Calculated properties

Q: What does DFT-LDA give for Cu2ZnSnSe4 (I-42m) (+1.6% biaxial strain in the (001) plane)?
A: The volume per atom is 22.3 Å³/atom.
Experimentally, unstrained Cu2ZnSnSe4 (I-42m) has a volume of 22.93 Å³/atom (diffraction).

Task: estimate the DFT (PBEsol) result for YSc2GaN4 (P2/m, #10).
Answer: volume per atom 11.7 Å³/atom

Q: What does rigid-ion Morse (force field) give for Ni4TiSiO8 (F-43m, #216)?
A: The volume per atom is 10.1 Å³/atom.

Task: estimate the DFT (PBE) result for ferroelectric orthorhombic zirconium(IV) oxide.
Answer: volume per atom 11.5 Å³/atom
Experiment gives it a volume of 11.28 Å³/atom (diffraction).

Task: estimate the PBE+D3(BJ) result for TaWS2Se2 (P3m1) (-3% biaxial strain in the (0001) plane).
Answer: volume per atom 18.3 Å³/atom

Task: estimate the DFT (PBE) result for RuRhGa2 (P4/mmm, #123).
Answer: volume per atom 13.9 Å³/atom

Q: What does PET-OMat-S (machine-learned potential) give for CoRhAl2 (P4/mmm, #123)?
A: The volume per atom is 12.6 Å³/atom.

Task: estimate the SevenNet-l3i5 (machine-learned potential) result for CdScAlTe4 (I-4, #82).
Answer: volume per atom 35.4 Å³/atom

Q: What does PBE+U give for ErGd2Rh13C2 (P6/mmm, #191)?
A: The volume per atom is 15.8 Å³/atom.

Task: estimate the DFT (PBEsol) result for Sr3HfTiO7 (I4mm, #107) (-1.5% uniaxial strain along [001]).
Answer: volume per atom 13.6 Å³/atom

Task: estimate the MACE-MPA-0 (machine-learned potential) result for Tl2PbSnIBr5 (Pmmm, #47).
Answer: volume per atom 43.0 Å³/atom

Task: estimate the LAK result for YGaAl2N4 (Cm, #8).
Answer: volume per atom 12.7 Å³/atom

Task: estimate the DFT (PBE) result for MnSe2 (manganese diselenide) (Pa-3, #205) (spins ferromagnetic).
Answer: volume per atom 17.1 Å³/atom

Task: estimate the DFT (PBE) result for GaN (gallium mononitride).
Answer: volume per atom 11.8 Å³/atom
Measurements on it find a volume of 11.52 Å³/atom (diffraction).

Q: What does PBE+D3(BJ) give for WMoS4 (P-6m2, #187)?
A: The volume per atom is 17.3 Å³/atom.

Task: estimate the MACE-MPA-0 (machine-learned potential) result for Pb2ZrHfO6 (Pmm2, #25) (-2% biaxial strain in the (001) plane).
Answer: volume per atom 14.7 Å³/atom

Q: What does WC give for In6GaSbAs6 (R3m, #160) (at 1 GPa)?
A: The volume per atom is 28.3 Å³/atom.

Task: estimate the rigid-ion Morse (force field) result for MgZnO2 (P3m1, #156) (-1.6% uniaxial strain along [11-20]).
Answer: volume per atom 11.8 Å³/atom

Task: estimate the DFT (PBEsol) result for BaZrSe3 (barium zirconium selenide) (P6_3/mmc, #194).
Answer: volume per atom 27.1 Å³/atom

Task: estimate the GFN1-xTB (tight binding) result for Cu2I3 (R-3c, #167) (at 8 GPa).
Answer: volume per atom 25.1 Å³/atom

Task: estimate the PBE+U result for ScVBi2O6 (C2/c, #15).
Answer: volume per atom 13.5 Å³/atom

Task: estimate the DFT-LDA result for Mo4As3P (C2, #5) (+0.5% biaxial strain in the (100) plane).
Answer: volume per atom 15.3 Å³/atom

Q: What does rev-vdW-DF2 give for InBN2 (Amm2, #38)?
A: The volume per atom is 12.0 Å³/atom.

Q: What does DFT (PBE) give for CoAgCu (P3m1, #156) (-4.5% biaxial strain in the (0001) plane)?
A: The volume per atom is 13.0 Å³/atom.

Task: estimate the r2SCAN meta-GGA result for La2ScAlO6 (P4/mmm) (at 2.5 GPa).
Answer: volume per atom 12.0 Å³/atom

Task: estimate the PET-OMat-S (machine-learned potential) result for Tl2VCS (P-6m2).
Answer: volume per atom 20.4 Å³/atom

Q: What does DFT (PBEsol) give for SiC (P3m1) (-1.5% biaxial strain in the (0001) plane)?
A: The volume per atom is 10.0 Å³/atom.
When unstrained SiC (R3m) is measured, the volume is 10.33 Å³/atom (diffraction).

Task: estimate the PBE+D3(BJ) result for GeC (germanium carbide) (P6_3/mmc, #194).
Answer: volume per atom 17.6 Å³/atom

Task: estimate the GFN1-xTB (tight binding) result for GaAl2P3 (Cc) (+2.4% biaxial strain in the (010) plane).
Answer: volume per atom 22.5 Å³/atom

Task: estimate the rev-vdW-DF2 result for Ge2SbAlTe5 (P3m1, #156) (P3m1 order with 30% unlike pairs).
Answer: volume per atom 28.6 Å³/atom

Task: estimate the SevenNet-l3i5 (machine-learned potential) result for TiMoN2 (P3m1).
Answer: volume per atom 12.2 Å³/atom

Q: What does DFT (PBE) give for LaPd2As2 (I4/mmm) (-1% biaxial strain in the (001) plane)?
A: The volume per atom is 20.0 Å³/atom.